DFT results

Formula  Space group  Case  Method  Result  measured
B(CCC(F)(F)F)Cl2, 100 °C  -  -  B3LYP-D3(BJ) saddle energies with OrbMol vibrations in transition-state theory and a hole-coating simulation  log10 of the exposure that coats the hole, in Pa·s 1.51  -
AlGaS3  Cc, No. 9  -  HSE06+D3  calculated band gap 3.54 eV  -
4H-SiC, doped with 10^20.1 cm⁻³ Al, grown at 2200 °C with anion share 1  -  -  Ours   (r²SCAN)  log10 of the holes per cm³ 19.57; log10 of the solubility per cm³ 20.65; supersaturation -0.588 eV  -
Cu4Tm3Ge4  Immm, No. 71  -  DFT (r2SCAN)  volume 16.9 Å³/atom  volume = 17.05 Å³/atom (diffraction)
thallium monosulfide  Fm-3m, No. 225  (111) surface  DFT-PBE  surface energy 0.11 J/m2  -
InLiF4  Pbcn, No. 60  (010) surface  band alignment in G0W0 (on r²SCAN's bands)  ionisation energy by G0W0 12.11 eV; electron affinity by G0W0 at the most stable face 3.21 eV  -
BaIr6B2  P4/mmm  (001) surface  DFT-PBE  work function 1.78 eV  -
2H-barium manganite  P6_3/mmc, No. 194  -  r²SCAN+U  density 5.83 g/cm³  BaMnO3 (β, hexagonal, P63/mmc): density = 6.07 g/cm³ (pycnometry)
Ga2InNi2  P-3m1, No. 164  (0001) surface, no spin  DFT (r2SCAN)  work function 3.97 eV  -
Si: the Si(001) surface with 4 Cl and 2 Si added, structure 4ee9f7  -  -  Ours   (PBEsol)  energy from the start -0.73 eV  -
perovskite SrHfS3  Pnma  -  r²SCAN+rVV10  formation energy -2.11 eV/atom  -
Mo4W2Cs3As6  I4/mmm, No. 139  (001) surface  DFT (r2SCAN)  surface energy 0.29 J/m2  -
RbAl(OH)4  I-4  -  DFT (r2SCAN)  volume 12.2 Å³/atom  -
Hf2TlTe4  P-3m1, No. 164  no spin  r²SCAN+rVV10  volume 30.4 Å³/atom  -
ScYGeI  P3m1, No. 156  -  DFT (r2SCAN)  volume 27.9 Å³/atom  -
Cu(0.165% Zr) with Σ5(310) grain boundaries and 75 nm grain size  -  -  PBE segregation energy in McLean's isotherm  solute left in the grains 0.012 at%  -